{"formula": "Fe3PtB2", "sg": "Fmm2, orthorhombic", "case": "same cell size and shape as Fe3NiB2", "xc": "DFT-PBE", "mean density of states in a window of roughly ±0.2 eV centred on EF [states/eV per atom]": 0.575, "electron spin polarization in an energy window around EF [%]": -16.53, "largest local magnetic moment (spin contribution) [μB]": 1.989}
{"formula": "HfSnSe2Te2", "case": "free-standing 2D crystal, +4% in-plane uniaxial strain perpendicular to the shortest lattice vector, other dimensions fixed", "xc": "DFT-PBE", "mean density of states in a window of roughly ±0.2 eV centred on EF [states/eV per atom]": 0.202, "E_strained − E_unstrained [meV per atom]": 6.401, "2D uniaxial stress σ (positive in tension) [N/m]": 0.381}
{"formula": "SrGa2", "sg": "P6/mmm, hexagonal", "xc": "PBEsol+D3(BJ)", "mean density of states in a window of roughly ±0.2 eV centred on EF [states/eV per atom]": 0.474, "Fermi velocity averaged over the Fermi surface [10⁵ m/s]": 5.275}
{"formula": "CoNiAl2", "sg": "P4/mmm, tetragonal", "xc": "DFT-PBE", "mean density of states in a window of roughly ±0.2 eV centred on EF [states/eV per atom]": 0.463, "Fermi velocity averaged over the Fermi surface [10⁵ m/s]": 4.874, "electron spin polarization in an energy window around EF [%]": 19.04, "largest local magnetic moment (spin contribution) [μB]": 0.519}
{"formula": "HfV", "sg": "Cmmm, orthorhombic", "case": "same cell size and shape as TaV", "xc": "WC", "mean density of states in a window of roughly ±0.2 eV centred on EF [states/eV per atom]": 1.912, "Fermi velocity averaged over the Fermi surface [10⁵ m/s]": 3.314, "largest local magnetic moment (spin contribution) [μB]": 0.000}
{"formula": "tetragonal perovskite SrRuO3", "sg": "I4/mcm, tetragonal", "case": "uniaxial strain ε = +2.4% along [100]", "xc": "DFT (r2SCAN)", "mean density of states in a window of roughly ±0.2 eV centred on EF [states/eV per atom]": 0.257, "electron spin polarization in an energy window around EF [%]": -86.54, "largest local magnetic moment (spin contribution) [μB]": 1.430, "E_strained − E_unstrained [meV per atom]": 4.155, "axial stress under uniaxial loading (tensile positive) [GPa]": 4.718, "measured": "unstrained SrRuO3 (Pnma): ordered moment 1.4 μB (for Ru, neutron powder diffraction)"}
{"formula": "ZrMoN2", "sg": "P-3m1, trigonal", "xc": "DFT (r2SCAN)", "mean density of states in a window of roughly ±0.2 eV centred on EF [states/eV per atom]": 0.293}
{"formula": "ZrNb2N3", "sg": "Immm, orthorhombic", "case": "ε_biax = +1.2% in the (100) plane", "xc": "DFT-PBE", "mean density of states in a window of roughly ±0.2 eV centred on EF [states/eV per atom]": 0.389, "E_strained − E_unstrained [meV per atom]": 5.314, "mean in-plane normal stress in the tension-positive convention [GPa]": 6.440}
{"formula": "CuBiOTe", "sg": "P4/nmm, tetragonal", "case": "ε_biax = +0.5% in the (001) plane", "xc": "DFT-PBEsol", "remark": "doubtful", "mean density of states in a window of roughly ±0.2 eV centred on EF [states/eV per atom]": 0.105}
{"formula": "CaLiNiP2", "sg": "I-4m2, tetragonal", "xc": "BLYP", "mean density of states in a window of roughly ±0.2 eV centred on EF [states/eV per atom]": 0.306}
{"formula": "TaVN2", "sg": "Amm2, orthorhombic", "case": "(001) biaxial strain, ε∥ = +1.6%, ε⊥ = 0", "xc": "DFT (r2SCAN)", "remark": "doubtful", "mean density of states in a window of roughly ±0.2 eV centred on EF [states/eV per atom]": 0.074}
{"formula": "TiN", "sg": "Fm-3m, cubic", "case": "same cell size and shape as HfN", "xc": "DFT (r2SCAN)", "mean density of states in a window of roughly ±0.2 eV centred on EF [states/eV per atom]": 0.549, "Fermi velocity averaged over the Fermi surface [10⁵ m/s]": 5.766}
{"formula": "Cr2SbTe", "sg": "P-6m2, hexagonal", "case": "ε_biax = +1.2% in the (0001) plane", "xc": "DFT (LDA)", "mean density of states in a window of roughly ±0.2 eV centred on EF [states/eV per atom]": 0.647, "Fermi velocity averaged over the Fermi surface [10⁵ m/s]": 3.314, "electron spin polarization in an energy window around EF [%]": 35.95, "largest local magnetic moment (spin contribution) [μB]": 3.171}
{"formula": "TiRhAl2", "sg": "I4/mmm, tetragonal", "xc": "DFT-PBEsol", "mean density of states in a window of roughly ±0.2 eV centred on EF [states/eV per atom]": 0.893, "Fermi velocity averaged over the Fermi surface [10⁵ m/s]": 2.197, "electron spin polarization in an energy window around EF [%]": 77.56, "largest local magnetic moment (spin contribution) [μB]": 0.870}
{"formula": "Ti2MnFe", "sg": "P4/mmm", "xc": "LDA (VWN)", "mean density of states in a window of roughly ±0.2 eV centred on EF [states/eV per atom]": 0.833, "Fermi velocity averaged over the Fermi surface [10⁵ m/s]": 3.167, "electron spin polarization in an energy window around EF [%]": -14.03, "largest local magnetic moment (spin contribution) [μB]": 0.327}
{"formula": "C16 Zr2Ni", "sg": "I4/mcm, tetragonal", "case": "ε_biax = -0.8% in the (001) plane", "xc": "WC", "mean density of states in a window of roughly ±0.2 eV centred on EF [states/eV per atom]": 1.067}
{"formula": "Na3Sb", "sg": "Pmm2, orthorhombic", "xc": "WC", "remark": "doubtful", "mean density of states in a window of roughly ±0.2 eV centred on EF [states/eV per atom]": 0.234, "Fermi velocity averaged over the Fermi surface [10⁵ m/s]": 6.480}
{"formula": "ZrTiSe4", "sg": "P-4m2, tetragonal", "xc": "DFT-PBEsol", "mean density of states in a window of roughly ±0.2 eV centred on EF [states/eV per atom]": 0.131}
{"formula": "Ga4NAs3", "sg": "Cmmm, orthorhombic", "xc": "DFT-PBEsol", "mean density of states in a window of roughly ±0.2 eV centred on EF [states/eV per atom]": 0.448}
{"formula": "Pb2NCl", "sg": "R-3m, rhombohedral", "xc": "DFT-PBEsol", "mean density of states in a window of roughly ±0.2 eV centred on EF [states/eV per atom]": 0.123}
{"formula": "B2 TiRu", "sg": "Pm-3m", "xc": "WC", "mean density of states in a window of roughly ±0.2 eV centred on EF [states/eV per atom]": 0.270, "Fermi velocity averaged over the Fermi surface [10⁵ m/s]": 6.644}
{"formula": "HfTi3Si2Ge2", "sg": "Pm, monoclinic", "xc": "DFT-PBE", "mean density of states in a window of roughly ±0.2 eV centred on EF [states/eV per atom]": 0.285}
{"formula": "GaPbTe", "sg": "R-3m", "case": "-1.5% biaxial strain in the (0001) plane", "xc": "rev-vdW-DF2", "mean density of states in a window of roughly ±0.2 eV centred on EF [states/eV per atom]": 0.546, "E_strained − E_unstrained [meV per atom]": 2.888, "mean in-plane normal stress in the tension-positive convention [GPa]": -0.779}
{"formula": "Ag2CuNbO4", "sg": "P-6m2, hexagonal", "case": "same cell size and shape as Na2CuNbO4", "xc": "DFT-PBEsol", "remark": "doubtful", "mean density of states in a window of roughly ±0.2 eV centred on EF [states/eV per atom]": 0.295}
{"formula": "YCo5", "sg": "P6/mmm, hexagonal", "case": "ε_biax = -0.5% in the (0001) plane", "xc": "DFT-PBEsol", "mean density of states in a window of roughly ±0.2 eV centred on EF [states/eV per atom]": 1.567, "electron spin polarization in an energy window around EF [%]": -75.58, "largest local magnetic moment (spin contribution) [μB]": 1.449, "E_strained − E_unstrained [meV per atom]": 0.496, "mean in-plane normal stress in the tension-positive convention [GPa]": -1.337, "measured": "unstrained YCo5 (P6/mmm): ordered moment 1.77 μB (for Co, polarized neutron diffraction)"}
{"formula": "fcc Rh", "xc": "DFT (LDA)", "mean density of states in a window of roughly ±0.2 eV centred on EF [states/eV per atom]": 1.233, "Fermi velocity averaged over the Fermi surface [10⁵ m/s]": 6.367, "G_Hill [GPa]": 180.9, "aggregate Young's modulus Y (VRH) [GPa]": 456.9, "elastic stiffness constant C11 [GPa]": 497.8, "elastic stiffness constant C12 [GPa]": 232.9, "measured": "shear modulus 154.2 GPa (single crystal, Voigt average of elastic constants measured at room temperature), Young's modulus 386 GPa (fcc), C11 412.6 GPa (single crystal, 300 K), C12 193.5 GPa (single crystal, 300 K)"}
{"formula": "TaReS3Te", "sg": "P3m1", "xc": "DFT (LDA)", "mean density of states in a window of roughly ±0.2 eV centred on EF [states/eV per atom]": 0.944}
{"formula": "PdSnSb2", "sg": "R3m, rhombohedral", "xc": "LAK", "mean density of states in a window of roughly ±0.2 eV centred on EF [states/eV per atom]": 0.367, "Fermi velocity averaged over the Fermi surface [10⁵ m/s]": 7.599}
{"formula": "Sr2CuO2Br2", "sg": "I4/mmm, tetragonal", "case": "uniaxial strain ε = +0.75% along [001]", "xc": "rev-vdW-DF2+U", "mean density of states in a window of roughly ±0.2 eV centred on EF [states/eV per atom]": 0.119}
{"formula": "Hf5TaC4", "sg": "P-3m1", "case": "on the lattice of Hf5VC4", "xc": "DFT-PBE", "remark": "doubtful: the k-mesh, or the interpolation on it, may be too coarse", "mean density of states in a window of roughly ±0.2 eV centred on EF [states/eV per atom]": 0.347}
{"formula": "V3B4", "sg": "Immm", "case": "+2% biaxial strain in the (010) plane", "xc": "DFT (LDA)", "mean density of states in a window of roughly ±0.2 eV centred on EF [states/eV per atom]": 0.420}
{"formula": "PtNi4", "sg": "R-3m, rhombohedral", "case": "ε_biax = -1% in the (0001) plane", "xc": "rVV10", "mean density of states in a window of roughly ±0.2 eV centred on EF [states/eV per atom]": 1.602, "electron spin polarization in an energy window around EF [%]": -76.64, "largest local magnetic moment (spin contribution) [μB]": 0.738}